Computed values

La4Au3Ge (space group Pmm2); r²SCAN; formation energy -0.90 eV atom⁻¹
In3Al2As3Sb2 (space group R3m), +3% biaxial strain in the (10-10) plane, other dimensions held; GGA-PBEsol; energy relative to the unstrained structure 18.92 meV per atom; ⟨σ∥⟩ (tension positive) 3.353 GPa
BaGa4Al3 (space group P4/mmm); HSE; calculated bandgap energy 0.00 eV
ZnPt2Si2 (space group C2/m), on the lattice of MgPt2Si2; r²SCAN; N(E) within ~0.2 eV of EF 0.331 states/eV per atom; direction-averaged Drude plasma frequency 4.370 eV; bulk resistivity × MFP, directional mean 16.09 10⁻¹⁶ Ω m²
In3SbTe2 (space group Immm), at 1 GPa; GGA-PBEsol (remark: without LO-TO splitting); top zone-centre optical mode 134 cm-1
Ba4O3 (space group P-43m), +3.6% biaxial strain in the (111) plane; GGA-PBEsol; average volume per atom 31.6 Å³/atom
Fr6Te2SeS (space group P3); PET-MAD-S 1.6 (machine-learned potential); bulk modulus 13 GPa
VTa3Nb2C6 (space group P3m1); optB88-vdW; N(E) within ~0.4 eV of EF 0.382 states/eV per atom
zinc blende CdSe (space group F-43m), -3% uniaxial strain along [110]; DFT-LDA; calculated bandgap energy 0.26 eV; vs experimental value: unstrained CdSe (sphalerite, F-43m): band gap 1.7 eV (300 K, direct)
Zr8Fe3Ni (space group P422); MACE-MPA-0 (machine-learned potential); vt (polycrystal) 1.723 km s⁻¹; ΘD (elastic) 219.4 K
MoP (space group P-6m2), +0.8% uniaxial strain along [1-100]; OFR2; N(E) within ~0.2 eV of EF 0.404 states/eV per atom; Fermi velocity averaged over the Fermi surface 5.984 10⁵ m/s; energy relative to the unstrained structure 0.742 meV per atom; uniaxial stress σ (positive in tension) 2.254 GPa
VCo3S4 (space group P-43m); MACE-MPA-0 (machine-learned potential); lowest q = 0 optical phonon frequency ν_opt (minus sign if imaginary) 84.26 cm-1
LiMgSeCl (space group R3m); r²SCAN; average volume per atom 24.1 Å³/atom
Sc3As2S (space group Immm), -3% biaxial strain in the (100) plane; MS0; energy relative to the unstrained structure 25.25 meV per atom; ⟨σ∥⟩ (tension positive) -6.535 GPa
BaPdBi2O6 (space group R3); GGA-PBEsol; calculated bandgap energy 0.97 eV
Cs2CoCl6 (space group Fm-3m); GGA-PBEsol; bulk modulus 12 GPa
Si3GeSn2 (space group I-4m2), +3% biaxial strain in the (001) plane; HSE; calculated direct gap Eg,dir 0.389 eV
SnGe3C2 (space group P3m1), at 2.5 GPa; GGA-PBEsol; lowest q = 0 optical phonon frequency ν_opt (minus sign if imaginary) 63.35 cm-1
LiZrRhSn (space group F-43m), -1.5% biaxial strain in the (001) plane; SevenNet-l3i5 (machine-learned potential); energy relative to the unstrained structure 1.021 meV per atom; ⟨σ∥⟩ (tension positive) -0.609 GPa
ZnO (space group P6_3mc); r²SCAN+D4; average volume per atom 11.7 Å³/atom
Ag2Cu (space group P6_3/mmc); HSE; N(E) within ~0.2 eV of EF 0.231 states/eV per atom
Ti2MoRu (space group Fm-3m); mBEEF; average volume per atom 14.8 Å³/atom
wurtz-stannite Ag2CdSiS4, +1.2% biaxial strain in the (010) plane; HSE; calculated direct gap Eg,dir 2.221 eV; vs experimental value: unstrained Ag2CdSiS4 (Pmn21): band gap 2.56 eV (powder, diffuse reflectance)
SrGeS2 (space group R-3m); GGA-PBEsol; formation energy -1.16 eV atom⁻¹